First-principles data

Task: estimate the LDA result for the (001) surface of KI in Fm-3m (17.5 Å film).
Answer: conduction band minimum below the vacuum level 1.92 eV
As measured, KI (Fm-3m) has an electron affinity of 1.2 eV.

Q: What does AM05 give for a neutral tin antisite on the sulfur site in a sheet of SnS$_2$ (36 atoms per supercell)?
A: The net spin magnetic moment per cell is 2 μ_B and the largest atomic spin magnetic moment is 0.392 μ_B.

Task: estimate the HSE06@PBE result for SiGeO4 in Cmmm.
Answer: calculated lowest direct bandgap 4.527 eV

Q: What does r²SCAN give for a neutral aluminum vacancy in Zr$_2$AlC MAX phase (32 atoms per supercell)?
A: The average nearest-neighbor outward relaxation at the defect site is -0.003 angstrom and the maximum displacement of a host atom from its unrelaxed position is 0.188 angstrom.

Task: estimate the PBE+D3(BJ) result for a sheet of Janus PtSSe in P3m1 (2 layers).
Answer: calculated lowest direct bandgap 0.903 eV

Task: estimate the r²SCAN result for a substitutional lead impurity at the indium site in InGaS$_2$ in R3m (1-in-7 replacement) (remark: doubtful: it includes the strain energy of another functional's geometry).
Answer: substitution energy 1.91 eV

Q: What does GGA-PBE give for a neutral silicon vacancy (site 6 of 13) in GeSi$_{13}$ in R3m (Si-rich case, periodic cell with 42 atoms) (remark: doubtful: it includes the strain energy of another functional's geometry)?
A: The defect formation energy is 3.18 eV.

Q: What does GGA-PBE give for the (11-20) surface of La2CoNi in R3m (4.0 Å film) (remark: doubtful: the cell's symmetry or starting geometry may have kept it from a lower structure)?
A: The DOS within ~0.2 eV of E$_F$ is 1.235 states/eV per atom.

Task: estimate the GGA-PBEsol result for the MgZnSe$_2$(11$\bar{2}$0) surface in P3m1 (t$_{film}$ = 8.2 Å).
Answer: conduction band minimum below the vacuum level 3.66 eV

Q: What does HSE give for Lu$_4$Al$_3$GaO$_{12}$ in R3?
A: The calculated band gap is 5.58 eV.

Q: What does GGA-PBE give for a substitutional chlorine impurity at the sulfur site (site 1 of 3) in a sheet of NbMoS$_3$Se (with 5.56% chlorine) (remark: doubtful: the average over energy may be far from the value at the Fermi level itself, and can even change the other way)?
A: The DOS within ~0.4 eV of E$_F$ is 0.411 states/eV per atom.

Q: What does optB88-vdW give for a neutral Zr vacancy in ZrBr3 in P63/mcm (24-atom cell, Zr-rich) (remark: doubtful: it includes the strain energy of another functional's geometry)?
A: The defect formation energy is 1.41 eV.

Task: estimate the GGA-PBE result for a nanosheet of NiNb$_2$S$_5$ in Cmcm (number of layers: 2).
Answer: work function 5.54 eV

Q: What does GGA-PBEsol give for a substitutional vanadium impurity at the germanium site (next to 2 S and 2 Se) in Ge$_2$SSe$_3$ in C2 (1-in-12 replacement)?
A: The net spin magnetic moment per cell is 1 μ_B and the largest atomic spin magnetic moment is 0.825 μ_B.

Q: What does GGA-PBEsol give for K4Na2MnCl8 in I4/mmm?
A: The net magnetization is 0.33 μ_B/atom.

Q: What does LDA give for Ge$_2$SbBiS$_5$ in P3m1?
A: The calculated band gap is 0.47 eV.

Q: What does GGA-PBEsol give for a substitutional platinum impurity at the palladium site (12-fold site) in Pd$_5$InAs in P4/mmm (1-in-20 replacement)?
A: The DOS within ~0.4 eV of E$_F$ is 0.216 states/eV per atom.

Task: estimate the LDA result for C substituting for Ge (next to 1 Si and 3 Sn) in Si2GeSn in P3m1 (1 in 8).
Answer: DOS within ~0.4 eV of E$_F$ 0.094 states/eV per atom

Q: What does GGA-PBEsol give for a substitutional silicon impurity in Cu (1-in-27 replacement) (remark: doubtful)?
A: The substitution energy is -0.44 eV.

Task: estimate the MACE-MPA-0 (machine-learned potential) result for ScIn$_3$O$_6$ in R3.
Answer: G$_{VRH}$ 64.80 GPa, VRH-averaged elastic modulus E 170.8 GPa, largest normal-mode wavenumber at the simulation cell's Brillouin-zone center 584.1 1/cm, ΔH$_{mix}$ relative to In$_2$O$_3$ (R$\bar{3}$c) and Sc$_2$O$_3$ (R$\bar{3}$c) 14.89 meV/atom, Poisson's ratio from the Hill-averaged bulk and shear moduli 0.318 and aggregate compressional wave velocity V$_P$ 6.239 km/s

Task: estimate the PBE0@PBE result for the (11-20) surface of CdZnSSe in P3m1 (8.2 Å film).
Answer: calculated band gap 3.52 eV
In the lab, Cd0.5Zn0.5S0.5Se0.5 (wurtzite, P63mc) shows a band gap of 2.45 eV (film, 300 K, optical transmission).

Q: What does r²SCAN give for a neutral K-on-Ag antisite in KLiAgI3 in Pmm2 (24-atom cell, from the pure elements) (remark: doubtful: it includes the strain energy of another functional's geometry)?
A: The defect formation energy is -1.92 eV.

Task: estimate the GGA-PBEsol result for ScBAl$_2$N$_4$ in P$\bar{4}$2m.
Answer: calculated band gap 2.23 eV

Task: estimate the GGA-PBE result for the (101) surface of NiIn2 in I4/mcm (4.2 Å film).
Answer: surface formation energy 0.72 J/m^2

Task: estimate the GGA-PBE result for a thin film exposing the (110) face of CuZn (≈8-Å-thick layer).
Answer: work function 4.58 eV

Task: estimate the GGA-PBE result for the MnNiP(010) surface in Pnma (t$_{film}$ = 6.9 Å).
Answer: net magnetization 1.04 μ_B/atom

Task: estimate the PET-MAD-S 1.6 (machine-learned potential) result for Na$_8$Tl$_2$ClF$_7$Br$_2$ in Pm.
Answer: bulk modulus 26 GPa

Task: estimate the GGA-PBEsol result for a neutral nitrogen interstitial in B20 CoSi (Si-rich case, periodic cell with 32 atoms) (remark: doubtful).
Answer: defect formation energy 2.88 eV

Q: What does PET-OMAD-S+D3(BJ) (machine-learned potential) give for a neutral indium vacancy in InGaAlSb$_3$ in P3m1 (24-atom supercell, elemental reference states)?
A: The defect formation energy is 1.75 eV.

Task: estimate the PET-OMat-S (machine-learned potential) result for a neutral carbon antisite on the silicon site in 2H-SiC (C-rich case, periodic cell with 36 atoms).
Answer: defect formation energy 2.96 eV

Task: estimate the GGA-PBEsol result for a substitutional nitrogen impurity at the oxygen site (next to 1 Ge) in Ni$_4$TiGeO$_8$ in F$\bar{4}$3m (with 3.12% nitrogen) (remark: not the ground state).
Answer: net spin magnetic moment per cell 31 μ_B and largest atomic spin magnetic moment 1.511 μ_B

Task: estimate the GGA-PBEsol result for Fe$_2$Co$_3$Ni$_3$ in P$\bar{4}$m2.
Answer: lattice parameter along the a axis 3.505 angstrom and unit cell dimension c 6.876 angstrom